Computed values

formula & space group & case & method & magnetic moment [μB per atom] & measured \\
\hline
MnAu3Cd & P21/m & - & r2SCAN & 0.87 & - \\
HoKRb$_2$F$_6$ & I4/m, #87 & - & PBEsol & 0.40 & - \\
AuPt$_6$Cr & P4/mmm, #123 & AFM stacking of FM (110) layers & r2SCAN & 0.00 & - \\
cubic NiRbF$_3$ & Pm$\bar{3}$m, #221 & - & LAK & 0.00 & NiRbF3 (P63/mmc): net moment 0.151 μB/atom (at 4.2 K, from the saturation magnetisation, on a single crystal) \\